| Compound | Symmetry | Case | Theory | Result | experiment |
|---|---|---|---|---|---|
| CoIrNi2Cu2 | C2/m | - | rMS-RPBEl | electronic density of states near the Fermi level (within about 0.2 eV) 0.977 states/eV per atom; spin polarization around the Fermi energy -45.64 %; largest local spin magnetic moment μ_spin 1.904 μB | - |
| Fe3Sn | P63/mmc | +1% uniaxial strain along [1-100] | DFT-r2SCAN | net spin moment 1.90 μB/atom | unstrained Fe3Sn (P63/mmc): saturation moment per atom 1.7 μB (single crystal, 2 K, SQUID magnetometry) |
| Ti6O | P-31m | +2% uniaxial strain along [0001] | DFT-r2SCAN | calculated E_gap 0.00 eV | - |
| TaW4MoAs6 | P3m1 | +0.8% uniaxial strain along [0001] | SevenNet-0 (machine-learned potential) | volume per atom 18.0 Å3/atom | - |